Calculated properties

When LiCrTiO4 (Imma, No. 74) is calculated with r2SCAN, the calculated Eg (direct) is 1.84 eV.

We ran HSE06 on MgTa2S4 (Pnnm, No. 58) and found that its calculated Eg (direct) is 1.38 eV.

We ran HSE06 on AgGaI4 (I-4, No. 82) and found that its calculated Eg (direct) is 3.34 eV.

When NiTaO4 (P21/c, No. 14) is calculated with r2SCAN+U, the calculated Eg (direct) is 0.79 eV.

When ErFeO3 (Pnma) is calculated with r2SCAN+U (remark: 4f levels left out), the calculated Eg (direct) is 2.70 eV. In experiments on ErFeO3 (Pnma), the band gap is 2.1 eV (nanostructure).

We ran HSE06 on LiAgSe (Fddd, No. 70) and found that its calculated Eg (direct) is 1.35 eV.

When BeIn2Te4 (I-4) is calculated with HSE06, the calculated Eg (direct) is 1.62 eV.

When BiCdO2Br (Cmcm) is calculated with r2SCANh, the calculated Eg (direct) is 3.11 eV, the ρ_calc is 7.45 g/cm³ and the decomposition energy ΔEd (compound minus competing phases) is 53 meV atom⁻¹.